Formula  Symmetry  System  Method  Remark  Result  measured
Cd2Hg2Zn4P4Br3Cl  Fmm2, #42  -  LDA  -  hole mass (harmonic mean over directions) 0.623 m_e  -
ordered Mg0.25Zn0.75O  Cmc2_1, #36  -  AM05  -  hole mass (harmonic mean over directions) 0.708 m_e  -
SnSi3C4  P-43m  -  r²SCAN  -  hole mass (harmonic mean over directions) 0.601 m_e; highest zone-centre vibration of the computed cell 806.5 cm⁻¹; energy of mixing from SiC and SnC in the F-43m structure 103.9 meV/atom  -
Sr2CaMoO6  Fm-3m, #225  -  r²SCAN  doubtful  hole mass (harmonic mean over directions) 1.590 m_e  -
2H-SnS2  P-3m1, #164  -  PBE+D3(BJ)  -  hole mass (harmonic mean over directions) 0.701 m_e  -
ordered AlP0.6As0.4  R3m, #160  -  PBEsol  -  hole mass (harmonic mean over directions) 0.340 m_e; shear modulus (Hill average) 43.13 GPa; Young's modulus (Hill average) 109.8 GPa; elastic constant C11 146.9 GPa; elastic constant C12 52.26 GPa  -
Na3S2O  P3, #143  -  r²SCAN  doubtful  hole mass (harmonic mean over directions) 1.869 m_e  -
Zn3CdS2Se2  Fmm2, #42  -  PBE+D3(BJ)+U  -  hole mass (harmonic mean over directions) 0.312 m_e  -
LaYAl2O6  R32  -  PBE  doubtful  hole mass (harmonic mean over directions) 1.006 m_e  -
RbLaF4  R-3m, #166  -  PBEsol+D3(BJ)  doubtful  hole mass (harmonic mean over directions) 4.059 m_e  -
3R-MoS2  R3m  -  PBE+D3(BJ)  -  hole mass (harmonic mean over directions) 0.683 m_e  MoS2 (2H, P63/mmc): hole mass = 0.8 m_e (in the basal plane, 20 K, ARPES)
ordered SnS0.75Se1.25  Pm, #6  freestanding sheet, 2 layers  rev-vdW-DF2  -  hole mass (harmonic mean over directions) 0.313 m_e  -
MnSnCl6  R3  -  rev-vdW-DF2  doubtful  hole mass (harmonic mean over directions) 6.589 m_e  -
Al7P3Sb2As2  P1  -  PBE+D3  -  hole mass (harmonic mean over directions) 0.319 m_e  -
ordered Hf0.5Zr0.5S2  Pc, #7  -  PBEsol  -  hole mass (harmonic mean over directions) 0.356 m_e; highest zone-centre vibration of the computed cell 378.5 cm⁻¹; energy of mixing from ZrS2 and HfS2 in the Pca21 structure 0.096 meV/atom  -
Bi4Se3S2Te  Cm, #8  -  revTPSS  doubtful: the gap is so narrow that the bands may be inverted  hole mass (harmonic mean over directions) 0.175 m_e  -
InGa2Al3As3P3  P1, #1  -  WC  -  hole mass (harmonic mean over directions) 0.196 m_e  -
SnGeSi4  Cm, #8  -  AM05  doubtful: the gap is so narrow that the bands may be inverted  hole mass (harmonic mean over directions) 0.161 m_e  -
MnP2SnSe6  -  freestanding sheet  LDA  -  hole mass (harmonic mean over directions) 0.747 m_e; largest spin moment on one atom 3.974 μB  -
Zr2SnPtS8  C2/m, #12  freestanding sheet, 2 layers  LDA  doubtful  hole mass (harmonic mean over directions) 0.492 m_e  -
ordered Sn0.5Ge0.5Se  P2_1/m, #11  freestanding sheet, 1 layer  LDA  -  hole mass (harmonic mean over directions) 0.225 m_e  -
MgGa2SnN4  Pm, #6  -  PBE+D3  doubtful: the cell isn't fully relaxed  hole mass (harmonic mean over directions) 0.475 m_e  -
Mg4SnSi3N8  P3m1  -  PBE  doubtful  hole mass (harmonic mean over directions) 0.845 m_e  -
SnSSe  Cm, #8  freestanding sheet, 1 layer  PBE+rVV10L  -  hole mass (harmonic mean over directions) 0.423 m_e  -